First-principles data

compound & symmetry & case & theory & volume per atom [Å³ per atom] & observed \\
\hline
MgIn2Se4 & P-42m & - & HSE06 hybrid DFT & 28.8 & - \\
gallium phosphate & P6$_2$22 & - & MACE-MPA-0 (machine-learned potential) & 15.5 & GaPO4 (P3121): volume = 12.74 Å³/atom (293 K, diffraction) \\
YSiGe & P-6m2 & P-6m2 order with 33% unlike pairs & r2SCAN meta-GGA & 20.4 & - \\
Ta$_7$Ni & I4/mmm & under 3 GPa pressure & DFT (PBEsol) & 16.6 & - \\
C$_4$O$_2$Se$_4$ & P2$_1$/c & under 6 GPa pressure & rVV10 & 15.3 & - \\
Sc$_2$CuIn$_3$ & P3m1 & - & r2SCAN meta-GGA & 21.4 & - \\
V$_2$Au & C2/m & +0.5% (100) biaxial strain & r2SCAN meta-GGA & 14.7 & - \\
fcc palladium & - & +0.75% (111) biaxial strain & LAK & 16.5 & unstrained Pd (Fm-3m): volume = 14.75 Å³/atom (diffraction) \\
Co$_5$Cu$_3$ & R$\bar{3}$m & - & SevenNet-0 (machine-learned potential) & 11.4 & - \\
CaAgS$_2$ & P4/mmm & - & r²SCAN-L & 20.7 & - \\
HgTlN3O6 & R3 & - & r2SCAN meta-GGA & 14.7 & - \\
Zr$_3$AlN & Cmcm & - & r²SCAN+rVV10 & 17.4 & - \\
WCu7 & Fm-3m & - & r2SCAN meta-GGA & 12.2 & - \\
Na$_5$CuO$_2$Te & P4/mmm & - & r2SCAN meta-GGA & 20.3 & - \\
TaNbAs$_2$ & Imm2 & - & vdW-DF2 & 19.1 & - \\
In2S & C2/m & - & r2SCAN meta-GGA & 26.1 & - \\
YZrTiNi$_9$ & R3m & -2% (0001) biaxial strain & SevenNet-0 (machine-learned potential) & 13.1 & - \\
33R-silicon carbide & - & -1.2% (10$\bar{1}$0) biaxial strain & r2SCAN meta-GGA & 10.1 & unstrained SiC (P3m1): volume = 10.34 Å³/atom (diffraction) \\
Zr$_2$VCo$_2$Cu & P$\bar{1}$ & - & DFT (PBEsol) & 14.2 & - \\
InAgSe$_2$ & P$\bar{4}$2$_1$m & - & r2SCAN meta-GGA & 23.8 & InAgSe2 (I-42d): volume = 27.00 Å³/atom (diffraction) \\
Sc3Ni2Hg & P4/mmm & - & DFT-LDA & 16.5 & - \\
In3B3N4P2 & Amm2 & - & r²SCAN+D3(BJ) & 15.4 & - \\
HfTi3Se8 & C2/m & at 2 GPa & PET-MAD-S 1.6 (machine-learned potential) & 22.1 & - \\
BaBiN$_3$ & Pm$\bar{3}$m & - & WC & 16.8 & - \\
Cu2HgSnS2Se2 & C2 & - & DFT (PBEsol) & 22.5 & - \\
MgZn$_2$WN$_4$ & I$\bar{4}$2m & - & WC & 12.5 & - \\
BaZnCd$_6$ & P4/mmm & +2% (110) biaxial strain & HSE06 hybrid DFT & 27.1 & - \\
tetragonal potassium niobate & - & - & r2SCAN meta-GGA & 13.0 & volume = 12.98 Å³/atom (diffraction) \\
PtPd$_2$NiGe$_4$ & Pm & +3% [001] uniaxial strain & PET-OMat-S (machine-learned potential) & 16.2 & - \\
Ta$_2$In & I4/mmm & - & DFT (PBEsol) & 18.7 & - \\
InGaAl3P5 & R3m & +1.2% biaxial strain in the (0001) plane & DFT (PBEsol) & 21.7 & - \\
ScInGaAlAs4 & Pm & at 0.5 GPa & PET-OMAD-S (machine-learned potential) & 25.1 & - \\